Simulation summary

Crystal	Symmetry	Case	experiment	Method	Volume per atom [A^3/atom]
rhombohedral InGaZnO4	R3m, No. 160	at 10 GPa	-	DFT (LDA)	11
tetragonal InZrTe	P4/nmm, No. 129	-	-	DFT (r2SCAN)	30
rhombohedral ordered Mg0.8Zn0.2O	R3m, No. 160	-	-	hybrid DFT (HSE06)	12
tetragonal ordered Ga0.5Al0.5N	P4/mmm, No. 123	-3% uniaxial strain along [100]	-	DFT (r2SCAN)	9
CsCl-type BaTe	-	-	BaTe (Fm-3m): volume 42.62 Å³/atom (diffraction)	WC	36
monoclinic Zr2SSe2Te	Cm, No. 8	-1% uniaxial strain along [010]	-	HSE06+D3(BJ)	24
tetragonal Sr4Sb2O	I4mm, No. 107	-1% uniaxial strain along [001]	-	DFT (r2SCAN)	31
monoclinic ordered Zr0.5Ti0.5Te2	P2/m, No. 10	-2% uniaxial strain along [001]	-	r2SCAN+D3(BJ)	28
BaLaZn2Si2	P-3m1	-1% biaxial strain in the (0001) plane	-	r2SCAN+D3(BJ)-ATM+SOC	24
tetragonal BaSrW2O8	I-4, No. 82	-	-	DFT (PBEsol)	15
rhombohedral Ag2SiTeO6	R3, No. 146	-	-	DFT (r2SCAN)	12
A15 Nb3Au	-	+1% biaxial strain in the (110) plane	unstrained Nb3Au (Pm-3n): volume 17.66 Å³/atom (diffraction)	HISS	18